DFT results

| Formula | Space group | Case | Method | Remark | Computed minimum direct band gap [eV] | expt. |
|---|---|---|---|---|---|---|
| CdCl<sub>2</sub> (cadmium dichloride) | R-3m, rhombohedral | using the r2SCAN-rVV10 relaxed structure | PBE0 | - | 5.85 | band gap 6.4 eV (single crystal, near-normal-incidence reflectance) |
| tetragonal barium tungsten oxide | - | r2SCAN-optimized structure | PBE0 | - | 7.16 | - |
| Al<sub>2</sub>Os | I4/mmm, tetragonal | - | HSEsol | - | 2.09 | - |
| Ba2B10O17 | P-1 | - | HSE06 | it relaxed far from the starting structure | 7.58 | - |